## HfTaN [P3m1]
DFT (PBEsol) results
shear modulus G: 130 GPa
E: 331 GPa

## monoclinic ordered HgAs<sub>0.5</sub>P<sub>1.5</sub> [Pc, No. 7]
r2SCAN+rVV10 results
shear modulus G: 29 GPa
E: 75 GPa

## cubic rubidium hafnium sulfide Rb<sub>8</sub>HfS<sub>4</sub> [F-43m, No. 216]
r2SCAN+rVV10 results
shear modulus G: 2 GPa
E: 5 GPa

## rhombohedral iron chromium fluoride FeCrF<sub>6</sub> [R-3, No. 148]
r2SCAN+U results
shear modulus G: 43 GPa
E: 92 GPa

## Ge3SiO8 [Cmmm]
DFT (PBEsol) results
shear modulus G: 148 GPa
E: 370 GPa

## tetragonal lanthanum iridium platinum silicide LaIrPt<sub>2</sub>Si [P4mm, No. 99]
DFT (r2SCAN) results
shear modulus G: 67.2 GPa
E: 178 GPa

## Al8Hf3N12 [P31m]
DFT (r2SCAN) results
shear modulus G: 96 GPa
E: 245 GPa

## monoclinic yttrium titanium niobium oxide YTiNbO<sub>6</sub> [P2<sub>1</sub>/c, No. 14]
DFT (r2SCAN) results
shear modulus G: 79 GPa
E: 205 GPa

## hexagonal tungsten platinum carbide W<sub>5</sub>PtC<sub>4</sub> [P-6m2, No. 187]
DFT (r2SCAN) results
shear modulus G: 234 GPa
E: 580 GPa

## orthorhombic cesium lithium vanadium oxide Cs<sub>2</sub>Li<sub>3</sub>VO<sub>4</sub> [Ibam, No. 72]
r2SCAN+U results
shear modulus G: 24 GPa
E: 62 GPa

## Na2LiAu2Sn2 [P-4m2]
DFT (r2SCAN) results
shear modulus G: 22 GPa
E: 58 GPa

## monoclinic intermetallic Co<sub>4</sub>Ni<sub>8</sub>Ga [C2/m, No. 12]
DFT (r2SCAN) results
shear modulus G: 96 GPa
E: 251 GPa

## rhombohedral thallium bismuth disulfide [R-3m, No. 166]
r2SCAN+rVV10 results
shear modulus G: 25 GPa
E: 64 GPa

## monoclinic YCBr [C2/m, No. 12]
r2SCAN+D4 results
shear modulus G: 14 GPa
E: 37 GPa

## trigonal zinc beryllium oxide ZnBe<sub>15</sub>O<sub>16</sub> [P3m1, No. 156]
DFT (r2SCAN) results
shear modulus G: 145 GPa
E: 357 GPa

## hexagonal Ge<sub>2</sub>NbN<sub>4</sub> [P6<sub>3</sub>/mmc, No. 194]
DFT (r2SCAN) results
shear modulus G: 72 GPa
E: 176 GPa

## tetragonal dimolybdenum boride [I4/m, No. 87]
DFT (r2SCAN) results
shear modulus G: 158 GPa
E: 404 GPa

## orthorhombic intermetallic Pr<sub>2</sub>Co<sub>3</sub>Al<sub>9</sub> [Cmcm, No. 63]
DFT (r2SCAN) results
shear modulus G: 75 GPa
E: 184 GPa

## orthorhombic titanium vanadium oxide Ti<sub>2</sub>VO<sub>6</sub> [Pmn2<sub>1</sub>, No. 31]
r2SCAN+U results
shear modulus G: 102 GPa
E: 259 GPa

## cubic Ni<sub>8</sub>FeMgHo<sub>6</sub>Sb<sub>8</sub> [F-43m, No. 216]
DFT (r2SCAN) results
shear modulus G: 57 GPa
E: 143 GPa

## hexagonal hafnium molybdenum oxide HfMo<sub>3</sub>O<sub>8</sub> [P6<sub>3</sub>mc, No. 186]
DFT (r2SCAN) results
shear modulus G: 81 GPa
E: 210 GPa

## Y2AsBr2 [#166]
DFT (LDA) results
shear modulus G: 19 GPa
E: 48 GPa

## hexagonal Nb<sub>9</sub>PS<sub>8</sub> [P-6m2, No. 187]
DFT (r2SCAN) results
shear modulus G: 109 GPa
E: 275 GPa

## cubic strontium mercury germanide Sr<sub>2</sub>HgGe [Fm-3m, No. 225]
DFT (r2SCAN) results
shear modulus G: 28 GPa
E: 66 GPa

## Be4TeSe3 [I-42m]
r2SCAN+rVV10 results
shear modulus G: 53 GPa
E: 128 GPa

## cubic iron titanium telluride FeTiTe [F-43m, No. 216]
r2SCAN+rVV10 results
shear modulus G: 85 GPa
E: 217 GPa

## VRhB3 [Cmcm]
DFT (r2SCAN) results
shear modulus G: 173 GPa
E: 436 GPa

## CdHfN2 [I-42d]
r2SCAN+rVV10 results
shear modulus G: 42 GPa
E: 116 GPa

## orthorhombic scandium oxide fluoride [Pca2<sub>1</sub>, No. 29]
DFT (r2SCAN) results
shear modulus G: 65 GPa
E: 169 GPa

## monoclinic scandium molybdenum nitride Sc<sub>10</sub>MoN<sub>11</sub> [C2/m, No. 12]
DFT (PBEsol) results
shear modulus G: 173 GPa
E: 415 GPa

## orthorhombic germanium(II) telluride
r2SCAN+rVV10 results
shear modulus G: 32 GPa
E: 70 GPa
measured: GeTe (R3m): shear modulus = 23.4 GPa (ultrasonic pulse-echo time of flight), Young's modulus = 50.9 GPa (resonant ultrasound spectroscopy at room temperature)

## BaB3C12N3H [P-6]
DFT (r2SCAN) results
shear modulus G: 96 GPa
E: 231 GPa